Computed values

δ-HAlO$_2$ in Pmn2$_1$, +3% (001) biaxial strain
functional: PBE+D3(BJ)
remark: doubtful
m$_h$* (harmonic average over directions): 1.923 m₀

L12 ScAl$_3$, under 2.5 GPa pressure
functional: DFT (PBEsol)
remark: without LO-TO splitting
highest Γ-point phonon frequency: 352 cm⁻¹

B$_2$PN in P-4m2
functional: rSCAN
atomic volume: 8.7 Å³/atom

hafnium zirconium titanium nitride Hf$_2$ZrTiN$_4$ in P4mm
functional: r2SCAN meta-GGA
electronic DOS in a window of about ±0.2 eV centered on the Fermi energy: 0.355 states/eV per atom

CsRbO$_6$Br$_2$ in R3m
functional: LAK
remark: doubtful: it includes the strain energy of another functional's geometry
mixing enthalpy with respect to R3m RbO$_3$Br and R3m CsO$_3$Br: 5.637 meV atom⁻¹

rock-salt NaBr in Fm-3m, under 0.5 GPa pressure
functional: DFT (PBEsol)
atomic volume: 25.3 Å³/atom
measured: NaBr (Fm-3m) at ambient pressure: volume = 26.64 Å³/atom (diffraction)

α-TiAu
functional: DFT (PBEsol)
basal-plane resistivity due to electron-phonon scattering at 300 K: 12.52 μΩ·cm
ρ$_{ph}$(300 K) along c: 29.72 μΩ·cm
electron-phonon interaction constant lambda: 0.229
electronic mean free path ℓ at 300 K: 9.135 nm

α-Sn in Fd-3m, +0.5% (001) biaxial strain
functional: DFT (PBEsol)
ρ: 5.633 g/cm3
average nearest-neighbor distance: 2.833 Å
d$_{min}$(Sn–first shell): 2.833 Å
largest Sn–ligand distance in the first coordination shell: 2.833 Å
measured: unstrained Sn (α, Fd-3m): density = 5769 kg/m³ (293 K)

CdGeN$_2$ in R-3m
functional: PBE+D3(BJ)
lowest zone-center optical phonon frequency (negative if imaginary): 104.3 cm⁻¹

L10 TiGa in P4/mmm, at the lattice parameters of TiAl
functional: DFT-LDA
net magnetic moment μ: 0.00 Bohr magnetons per atom

γ-TiAl in P4/mmm, under 4 GPa pressure
functional: DFT (PBEsol)
atomic volume: 15.3 Å³/atom

Li$_2$AgAl intermetallic in F-43m
functional: DFT-LDA
lowest zone-center optical phonon frequency (negative if imaginary): 190.0 cm⁻¹